Computed values

BSe (space group R-3m)
functional: r²SCAN+rVV10
volume per atom: 16.2 A^3/atom

CoMn3O8Tl (space group R-3m)
functional: r²SCAN+rVV10
volume per atom: 14.1 A^3/atom

KPPt4 (space group P-1)
functional: DFT (r2SCAN)
volume per atom: 25.6 A^3/atom

AlCsI4 (space group Pnna)
functional: HSEsol
volume per atom: 48.0 A^3/atom

O8P3Rb (space group P1)
functional: DFT (r2SCAN)
volume per atom: 19.1 A^3/atom

F5FeLi (space group C2/c)
functional: r²SCAN+U
volume per atom: 11.6 A^3/atom

BaSe4TaTl (space group P21/m)
functional: DFT-PBE
volume per atom: 34.9 A^3/atom

CrKO6V (space group P-1)
functional: r²SCAN+U
volume per atom: 14.4 A^3/atom

Li2SiH6 (space group P42/mnm)
functional: DFT (r2SCAN)
volume per atom: 8.0 A^3/atom

BCMo3 (space group Cmcm)
functional: DFT (r2SCAN)
volume per atom: 11.6 A^3/atom

AlCsMo2O8 (space group P-3m1)
functional: hybrid DFT (HSE06)
volume per atom: 18.6 A^3/atom
experiment: volume 17.87 Å³/atom (diffraction)

HoAl2 (space group Fd-3m)
functional: DFT-PBEsol
volume per atom: 19.5 A^3/atom

Mg3Nd2Te5 (space group P-3m1)
functional: r²SCAN+rVV10
volume per atom: 28.5 A^3/atom

BeRh6ScZr (space group F-43m)
functional: DFT (r2SCAN)
volume per atom: 14.4 A^3/atom

CrLiO3V (space group C2)
functional: PBE+U
volume per atom: 9.5 A^3/atom

half-Heusler InLiSn
functional: DFT-PBE
volume per atom: 26.1 A^3/atom
experiment: volume 24.80 Å³/atom (diffraction)